According to GGA-PBEsol, barium nickel tetrafluoride (Cmc21) (+1.5% uniaxial strain along [100]) has a unit cell dimension a of 4.198 Å, a b-axis lattice constant of 14.32 Å, a unit-cell parameter c of 5.703 Å, a density ρ of 5.269 g/cm3, a mean nearest-neighbor separation of 2.084 Å and a shortest Ba–neighbor distance in the first coordination shell of 2.608 Å. Measurements on BaNiF4 (Cmc21) find a = 4.159, b = 14.492, c = 5.808 Å (296 K, diffraction, on the paper's own axes).
According to HSE, BaSrScNbO6 (P4/nmm) has a calculated VBM–CBM gap of 1.92 eV.
At the PET-OMAD-S (machine-learned potential) level, SbGaAs2 (Pm) shows a Hill shear modulus of 9.61 GPa and a VRH Young's modulus of 25.81 GPa.
According to PBE+D3(BJ), dipotassium disilicate (I41/a) (remark: doubtful: it includes the strain energy of another functional's geometry) has an E_f of -2.62 eV/atom. When K2Si2O5 (monoclinic, Cc) is measured, the formation enthalpy is -2508.7 kJ/mol (298 K).
At the GGA-PBEsol level, Tl3SbS3 (R3m) (+1.5% uniaxial strain along [11-20]) (remark: without LO-TO splitting) shows a highest-frequency Γ mode without LO–TO splitting of 304 cm⁻¹. In experiments on unstrained Tl3SbS3 (R3m), the highest zone-centre phonon is 326 cm⁻¹ (powder, 77 K, infrared absorption).
According to PET-OMAD-S (machine-learned potential), Rb3CuO2 (R-3c) (+1.5% shear strain between [0001] and [11-20]) has a strain energy of 0.170 meV/atom and a σ_shear of 0.157 GPa.
According to GGA-PBEsol, KScRu2O6 (P4/mmm) has a density ρ of 5.600 g/cm3, a mean nearest-neighbor separation of 2.059 Å, a unit cell dimension a of 3.908 Å, a unit-cell parameter c of 7.421 Å and an average distance from the Sc site to its 12 nearest neighbors of 2.560 Å.
At the HSE06@PBE level, AsTaF8 (Cmmm) (at 1 GPa) shows a calculated VBM–CBM gap of 4.27 eV.
At the GGA-PBE level, YCrAsS (P4/nmm) (remark: doubtful: it includes the strain energy of another functional's geometry) shows an E_f of -0.92 eV/atom.
According to GGA-PBE, Fe2Ru3Ni3 (Pmmm) (-2.4% uniaxial strain along [010]) has a magnetic moment per atom of 0.79 Bohr magnetons per atom.
According to GGA-PBE, In2GaAlO6 (R3) (at 10 GPa) has a unit cell dimension a of 5.189 Å, a unit-cell parameter c of 13.39 Å, a density ρ of 6.736 g/cm3, a mean nearest-neighbor separation of 1.946 Å, a shortest Ga–neighbor distance in the first coordination shell of 1.937 Å and a longest Ga–neighbour distance in the first coordination sphere of 2.068 Å.
According to RPBE, CuZnO2 (P3m1) has a V/N of 12.6 Å3/atom.
At the WC level, Sr2TiNbO6 (P4/mmm) (+3% biaxial strain in the (001) plane, other dimensions held) shows an average DOS within approximately ±0.2 eV of the Fermi level of 0.230 states/eV per atom.
At the GGA-PBEsol level, CdZn5SeTe5 (P3m1) shows a unit cell dimension a of 4.274 Å, a unit-cell parameter c of 21.20 Å, a density ρ of 5.726 g/cm3 and a mean nearest-neighbor separation of 2.600 Å.
According to vdW-DF-cx, GeSnSSe (R3m) has a V/N of 24.0 Å3/atom.
According to PET-OMAD-S (machine-learned potential), MgCdTe2 (P3m1) has an E_f of -0.60 eV/atom.
According to MACE-MPA-0 (machine-learned potential), HfTaSi2 (P4/mmm) has a V/N of 17.7 Å3/atom.
According to PBE+D3(BJ), La2S2Se (P-3m1) (remark: doubtful) has a hole conductivity effective mass (directional harmonic mean) of 1.742 mₑ.
According to GGA-PBEsol, Ir2NiAgAl4 (Cmmm) has a density ρ of 10.09 g/cm3, a mean nearest-neighbor separation of 2.568 Å, a unit cell dimension a of 6.050 Å, a b-axis lattice constant of 12.25 Å, a unit-cell parameter c of 2.927 Å and an average distance from the Ag site to its 8 nearest neighbors of 2.700 Å.
At the GGA-PBEsol level, Sr2HfSnO6 (P4/mmm) shows an E_f of -2.91 eV/atom.
At the GGA-PBE level, Al3P2As (P3m1) shows an aggregate shear-wave velocity V_S of 4.062 km s⁻¹ and a Debye temperature from elastic constants of 480.8 K.
According to GGA-PBEsol, Ti3C2Ge MAX phase has a density ρ of 5.535 g/cm3, a mean nearest-neighbor separation of 2.201 Å, a unit cell dimension a of 3.065 Å, a unit-cell parameter c of 17.71 Å and an average distance from the Ge site to its 6 nearest neighbors of 2.730 Å. Experiment gives it a density of 5.55 g/cm³ (theoretical density from lattice parameters) and a = 3.07, c = 17.76 Å.
At the vdW-DF2 level, Li4Cl3Br (Cmmm) shows a lowest optical phonon frequency at Γ (imaginary shown as negative) of 81.62 cm⁻¹.
At the PET-OMat-S (machine-learned potential) level, Lu2FeCoC2 (Pmmm) (-1.2% biaxial strain in the (100) plane) shows a strain energy of 4.319 meV/atom and an average in-plane stress (σ_xx + σ_yy)/2 (tensile > 0) of -4.170 GPa.
At the LDA level, CdZnGe4O10 (Amm2) (-2.4% biaxial strain in the (001) plane) (remark: doubtful) shows a hole conductivity effective mass (directional harmonic mean) of 1.282 mₑ.
According to LDA, CoIn3Cu2 (P4mm) (at 1.5 GPa) has an average DOS within approximately ±0.2 eV of the Fermi level of 0.656 states/eV per atom and a maximum local spin moment of 0.043 μ_B.
At the r²SCAN level, B2 CoAl (Pm-3m) (at 6 GPa) shows a unit cell dimension a of 2.795 Å, a density ρ of 6.536 g/cm3, a mean nearest-neighbor separation of 2.420 Å, a shortest Co–neighbor distance in the first coordination shell of 2.420 Å, a longest Co–neighbour distance in the first coordination sphere of 2.420 Å and a ΔV/V of -2.794 %. Experimentally, CoAl (CsCl type, Pm-3m) at ambient pressure has a = 2.855 Å. Experimentally, CoAl (Pm-3m) at ambient pressure has a density of 6.1 g/cm³.
At the LDA level, YScInN3 (Imm2) shows an ε(0) of 50.3.
At the GGA-PBE level, Cu2CdMnCl6 (R3) shows a maximum local spin moment of 4.300 μ_B.
According to GGA-PBEsol, W3Mo2 (Fmmm) (-2% biaxial strain in the (001) plane) has a unit cell dimension a of 3.083 Å, a b-axis lattice constant of 4.360 Å, a unit-cell parameter c of 22.64 Å, a density ρ of 16.22 g/cm3, a mean nearest-neighbor separation of 2.670 Å and a shortest W–neighbor distance in the first coordination shell of 2.670 Å.
At the CHGNet 0.3.0 (machine-learned potential) level, Ga3AsP2O12 (C2) (+1.6% biaxial strain in the (001) plane) shows a strain energy of 0.646 meV/atom and an average in-plane stress (σ_xx + σ_yy)/2 (tensile > 0) of 0.418 GPa.
According to rVV10, SnZnO2 (P4mm) (remark: without LO-TO splitting) has a highest-frequency Γ mode without LO–TO splitting of 503 cm⁻¹.